Simulation summary

Q: What does vdW-DF-C09 give for ScBN₂ (Amm2) (remark: doubtful: it includes the strain energy of another functional's geometry)?
A: The heat of formation is -1.49 eV per atom.

Q: What does PBE give for TaVSe5 (I4mm)?
A: The volume is 37.8 Å3/atom.

Task: estimate the LDA result for a 2D form of PdNb₂Te₆.
Answer: work function 4.98 eV

Task: estimate the LDA result for Ti₂Pd₂AlP (R3m).
Answer: me* 0.69 m0

Q: What does PBE0 give for dicopper oxide (Pn3̄m) ((110)-plane biaxial strain: +1.2%)?
A: The theoretical minimum direct band gap is 2.808 eV.
When unstrained Cu2O (Pn-3m) is measured, the band gap is 2.1 eV (298 K).

Q: What does PBE0@PBE give for α-sodium aluminum dioxide (+1% uniaxial strain parallel to [11̄00])?
A: The theoretical energy gap is 7.12 eV.

Task: estimate the r2SCAN result for NiCu₂Be (P4/mmm) (constrained to the NiCu₂Zn lattice).
Answer: net magnetic moment μ 0.00 μB per atom

Q: What does r2SCAN give for pre-perovskite lead titanium oxide ((001)-plane biaxial strain: +1.2%)?
A: The volume is 15.0 Å3/atom.
Experiment gives unstrained PbTiO3 (I4/m) a volume of 14.65 Å³/atom (293 K, diffraction).

Task: estimate the PET-OMat-S (machine-learned potential) result for ordered Ge₀.₇₅Si₀.₂₅ (P3m1) ((0001)-plane biaxial strain: -1.5%) (remark: without LO-TO splitting).
Answer: highest-frequency Γ mode without LO–TO splitting 393 cm⁻¹

Q: What does HSE06 give for Ba₃ZrHf₂O₉ (Cmmm)?
A: The theoretical minimum direct band gap is 5.140 eV.

Q: What does HSE06@PBE give for PbAs2S4 (Pnma) (-2.25% uniaxial strain along [001], other dimensions held)?
A: The theoretical minimum direct band gap is 1.523 eV.

Task: estimate the PET-OMat-S (machine-learned potential) result for copper scandium oxide (R3̄m) (constrained to the CuInO₂ lattice).
Answer: lowest optical-branch frequency at the BZ center (negative for an imaginary mode) 126.8 cm⁻¹